Simulation summary

We ran PBEsol on RhAuS₂ in #194 and found that its formation enthalpy is -0.4 eV atom⁻¹.
When Zr₃S₂SeTe₃ in #146 is calculated with r2SCAN+D3(BJ), the volume is 27 A^3/atom.
When Ga₃Nb₂Si in #70 is calculated with SevenNet-0 (machine-learned potential) (remark: without LO-TO splitting), the ω_max(Γ) is 300 cm-1.
We ran PET-OMat-S (machine-learned potential) on Fe₂MoCrTi₄ in #123 and found that its compression modulus is 153 GPa.
We ran GW (G0W0@PBE) on gallium monophosphide in #166 (+4.5% shear deformation between [11-20] and [1-100]) and found that its calculated minimum direct band gap is 1.716 eV. Experimentally, unstrained GaP (phase not stated) has a smallest direct gap of 2.76 eV (first direct optical transition).
When Pt₄ScLa₃ in #123 is calculated with HSE06, the formation enthalpy is -1.2 eV atom⁻¹.
When Cd2SnCuSe4 in Imm2 is calculated with r2SCAN+rVV10, the volumetric mass density is 6.128 g/cm3, the mean distance to the closest neighbouring atom is 2.560 Å, the lattice parameter along the a axis is 7.067 Å, the unit-cell edge length b is 7.109 Å, the cell length c is 7.799 Å and the average of the 4 shortest interatomic distances from the Se site is 2.709 Å.
We ran PET-MAD-S 1.6 (machine-learned potential) on Zn₃Hg₂STe₄ in #160 and found that its wavenumber of the lowest-lying optical phonon at the Brillouin zone centre (negative if imaginary) is 18.85 cm-1.
When Ir₇Cr₃ in #12 is calculated with MACE-MPA-0 (machine-learned potential), the formation enthalpy is -0.2 eV atom⁻¹.
When Ba2Pt2Pd2As3 in I-4m2 (on the lattice of Ba2Pt2Pd2P3) is calculated with PBEsol (remark: doubtful), the density of electronic states g(E) within roughly 0.2 eV on either side of the Fermi level is 0.404 states/eV per atom.
We ran PBEsol on Ga₃Ni₄In in #166 (ε_[11-20] = +3%, uniaxial) and found that its volume is 13 A^3/atom.
When Zn₃Hg₃CdTe₇ in #160 ((0001) in-plane biaxial strain of +1.2%) is calculated with SevenNet-l3i5 (machine-learned potential), the strain energy per atom is 2.098 meV/atom and the average of the two in-plane principal stresses (tension taken as positive) is 0.822 GPa.
We ran r2SCAN+rVV10 on HfPoSe4 in P2/m and found that its formation enthalpy is -0.8 eV atom⁻¹.
When Cu₂SiSe₃ in #9 is calculated with PBEsol, the calculated band gap is 0.3 eV.
When RhNaSe₂ in #166 is calculated with PET-OMat-S (machine-learned potential), the Hill shear modulus is 25.64 GPa, the isotropic Young's modulus in the Voigt–Reuss–Hill (VRH) scheme is 66.33 GPa, the elastic constant C11 is 118.1 GPa, the elastic constant C12 is 36.30 GPa, the elastic constant C13 is 34.93 GPa and the elastic constant C33 is 59.44 GPa.
When CuNi2In in I-4m2 is calculated with AM05, the density of electronic states g(E) within roughly 0.2 eV on either side of the Fermi level is 0.610 states/eV per atom and the average Fermi velocity is 4.690 10⁵ m/s.
We ran PBEsol on VNbAl₂O₈ in #51 (+2.4% (001) biaxial strain, out-of-plane dimension fixed) and found that its calculated minimum direct band gap is 2.906 eV.
We ran LAK on PbB2SnO6 in R-3 and found that its CBM effective mass is 0.52 mₑ.
We ran LDA on titanium(IV) selenide in #186 ((0001) in-plane biaxial strain of -3%) and found that its volume is 19 A^3/atom. Measurements on unstrained TiSe2 (P-3m1) find a volume of 21.60 Å³/atom (diffraction).
When β-lithium orthophosphate (ε_[100] = -1%, uniaxial) is calculated with PBEsol (remark: without LO-TO splitting), the ω_max(Γ) is 1024 cm-1. In experiments on unstrained Li3PO4 (Pmn21), the highest zone-centre phonon is 1093 cm⁻¹ (powder, infrared absorption).
We ran r2SCAN on Sr2AuAsO6 in C2/m and found that its hole effective mass m_h* harmonically averaged over directions is 2.911 mₑ.
When Pb₃SeOI₂ in #8 is calculated with PBEsol, the volume is 32 A^3/atom.
We ran r2SCAN+rVV10 on SnAgFrCl₂F₄ in #5 (+1.6% (001) biaxial strain, out-of-plane dimension fixed) and found that its CBM effective mass is 0.58 mₑ.
When CuBS₂ in #4 (ε_[001] = +0.75%, uniaxial) is calculated with HSE06, the calculated minimum direct band gap is 2.269 eV, the strain energy per atom is 0.402 meV/atom and the applied uniaxial stress (σ > 0 for tension) is 1.142 GPa. In experiments on unstrained CuBS2 (I-42d), the band gap is 3.61 eV (powder, UV-Vis diffuse reflectance).
When Pd₉HfSi₂ in #123 is calculated with BEEF-vdW, the density of electronic states g(E) within roughly 0.4 eV on either side of the Fermi level is 0.345 states/eV per atom.
When C₁₂F₈N₄O₂ in #12 is calculated with r2SCAN+D3(BJ) (remark: doubtful), the hole effective mass m_h* harmonically averaged over directions is 4.457 mₑ.
When A15 IrTi₃ (ε_[001] = +2%, uniaxial) is calculated with HSEsol, the density of electronic states g(E) within roughly 0.2 eV on either side of the Fermi level is 0.759 states/eV per atom, the strain energy per atom is -0.978 meV/atom and the applied uniaxial stress (σ > 0 for tension) is -0.139 GPa.
When Sc₃MgSe in #63 is calculated with r2SCAN, the volume is 24 A^3/atom.
We ran RPA@r2SCAN on cubic calcium ruthenium trioxide and found that its formation enthalpy is -1.8 eV atom⁻¹.
When Cu3Au-type Ir₃Hf is calculated with PBEsol, the density of electronic states g(E) within roughly 0.2 eV on either side of the Fermi level is 0.693 states/eV per atom, the average Fermi velocity is 5.046 10⁵ m/s, the Hill shear modulus is 170.3 GPa, the isotropic Young's modulus in the Voigt–Reuss–Hill (VRH) scheme is 431.1 GPa, the elastic constant C11 is 453.5 GPa and the elastic constant C12 is 233.8 GPa.
When Cr₂TiHf₃Si₄ in #38 is calculated with PBEsol, the density of electronic states g(E) within roughly 0.2 eV on either side of the Fermi level is 0.509 states/eV per atom.
When C₁₀H₂I₂O₂S₂ in #14 (at p = 1.5 GPa) is calculated with optB88-vdW, the hole effective mass m_h* harmonically averaged over directions is 1.293 mₑ.